crystal; symmetry; case; theory; remark; result; experiment
LiAlMo2N4; No. 58; (010)-oriented surface; DFT (r2SCAN); -; workfunction 3.2 eV; -
Ca2Ir3Ga; No. 166; (0001)-oriented surface; RPBE; -; DFT-RPBE adsorption energy Ead of molecularly adsorbed N2 -0.15 eV; -
CsPa3O2N4; P21/c; -; r2SCAN+rVV10; -; compression modulus 133 GPa; -
Sc2GeO5; No. 2; (100)-oriented surface; DFT (r2SCAN); -; surface formation energy 1.1 J/m2; -
TmHfN2; No. 141; Va_N^0 defect; DFT (r2SCAN); 4f moments left out; net moment change per monovacancy (ΔM_vac) 0.00 μ_B; -
Hf2MnAl3; No. 166; -; DFT (r2SCAN); -; "maximum on-site magnetic moment 3.25 μ_B; μ_0M_s 0.00 T; absolute spin polarisation at the Fermi level 0.00 %; lowest energy among non-FM spin configurations, referenced to FM -8 meV per magnetic atom"; -
PaO(BO3); P-1; -; hybrid DFT (HSE06); -; calculated smallest direct band-gap energy Eg,dir 4.02 eV; -
La4O4SeS2; Amm2; As on Se's site; r2SCAN, against HSE06's band edges; -; "distance of the deepest charge transition level from the closer band edge 1.08 eV; EA − EV of the dopant 1.08 eV"; -
T′-Nd2CuO4; I4/mmm; -; DFT (r2SCAN); -; V/N 14 Å³/atom; volume 13.53 Å³/atom (diffraction)
NH4TlGe2Cl6; Pc; carriers: holes; HSE06 with spin-orbit coupling where it matters, at 300 K; -; hole density-of-states effective mass (HSE06) 0.60 m_e; -
Zr2O(AsO4)2; No. 12; -; DFT (r2SCAN); -; magnetic moment per atom 0.0 μB per atom; -
BiMg4Al5Te10; No. 1; -; r2SCAN+rVV10; -; magnetic moment per atom 0.0 μB per atom; -
MnCo4Sn; F-43m; -; DFT (r2SCAN); -; V/N 13 Å³/atom; -
Cs2Mg15H32; C2/m; -; r2SCAN+rVV10; -; "shear modulus G 22 GPa; elastic modulus (E) 53 GPa"; -
Cu4TeS; No. 20; -; r2SCAN+rVV10; -; "shear modulus G 24 GPa; elastic modulus (E) 66 GPa"; -
lithium imide (Li2NH); No. 62; (201)-oriented surface; DFT (r2SCAN); -; surface formation energy 0.5 J/m2; -